Computed values

crystal; space group; system; functional; remark; result; experimental value
iron monosilicide (FeSi); No. 12; (401) surface plane; DFT (r2SCAN); -; surface energy 1.83 J/m²; -
CsGaGe4Se10; I-4; -; hybrid DFT (HSE06); -; "calculated least direct gap 2.94 eV; calculated band gap with spin-orbit coupling 2.84 eV"; -
Tl2NbV5O16; P21/m; -; DFT (r2SCAN); -; "shear modulus 12 GPa; Young's modulus 28 GPa"; -
lithium niobite (LiNbO2); No. 187; -; DFT (r2SCAN); -; volume 9.6 Å³ per atom; LiNbO2 (P63/mmc): volume 9.66 Å³/atom (diffraction)
Na3Ba4AgTe4F4; No. 111; (201) surface plane; r²SCAN+rVV10; -; surface energy 0.66 J/m²; -
Y2Si3O9; P63/mcm; -; DFT (r2SCAN); -; "density 3.62 g/cm³; energy above competing phases 45 meV/atom; cohesive energy 6.77 eV/atom"; -
MnFeVSb2(PO4)6; P1; -; r²SCAN+U; the magnetic order is undecided; "largest atomic moment 4.09 μB; magnetisation 0.26 T; lead of parallel spins over the best other order 0.0 meV per magnetic atom"; -
MnAlSi; No. 129; (111) surface plane; DFT (r2SCAN); -; work function 4.45 eV; -
Cs2NdTbTe4; No. 10; -; DFT (r2SCAN); -; formation energy -1.68 eV per atom; -
Ge15P8Te4; No. 223; -; DFT-PBEsol; -; magnetic moment 0.00 μB per atom; -
NbMnCo; No. 74; (121) surface plane; DFT (r2SCAN); -; work function 4.25 eV; -
PbBiAlTiO6; No. 160; -; DFT (r2SCAN); -; formation energy -2.39 eV per atom; -
ordered Na2Sn0.25Ge1.75O3; No. 146; -; DFT (r2SCAN); -; "shear modulus 27 GPa; Young's modulus 67 GPa"; -
MoSi2O7; No. 13; -; r²SCAN+U+rVV10; -; formation energy -2.43 eV per atom; -
VMo; No. 221; (211) surface plane; DFT-PBEsol; -; work function 4.09 eV; -
Nd5Er9Pt6; No. 8; -; DFT (r2SCAN); 4f levels left out; calculated band gap 0.00 eV; -